First-principles data

crystal; symmetry; theory; remark; net magnetization [Bohr magnetons per atom]; lab value
LiZn3; P63/mmc; r2SCAN; -; 0.00; -
Zn2SnSiP4; I-4; HSE06+D3; -; 0.00; -
LiGeNbO5; P2_1/c; r2SCAN+rVV10; -; 0.00; -
TaMn2 Laves phase; -; r2SCAN+rVV10; -; 0.00; -
MgB2C2; Pnnm; r2SCAN; -; 0.00; -
YGaC3; P6/mmm; r2SCAN; -; 0.00; -
beryllium diphosphide (BeP2); I4_1/amd; r2SCAN; -; 0.00; -
Lu3YO6; Ia-3; HSE06; -; 0.00; -
double perovskite strontium copper tellurate; -; r2SCAN+U; -; 0.00; -
LiTc6Ir; P-6m2; r2SCAN; -; 0.00; -
YMg5Zr4; Cmmm; r2SCAN; -; 0.00; -
Hf4NbRhBi2; I4/mcm; r2SCAN+rVV10; -; 0.00; -
CaSnN2; R-3m; r2SCAN+rVV10; -; 0.00; -
CoNiB2; Amm2; r2SCAN; -; 0.00; -
Fe3Ni2; R-3m; r2SCAN; -; 2.04; Fe0.6Ni0.4 (alloy, Fm-3m): saturation moment per atom = 1.673 μB (5 K, SQUID magnetometry)
Mn2Ni8Ga3Al2Si; R3m; r2SCAN; the magnetic order is undecided; 0.00; -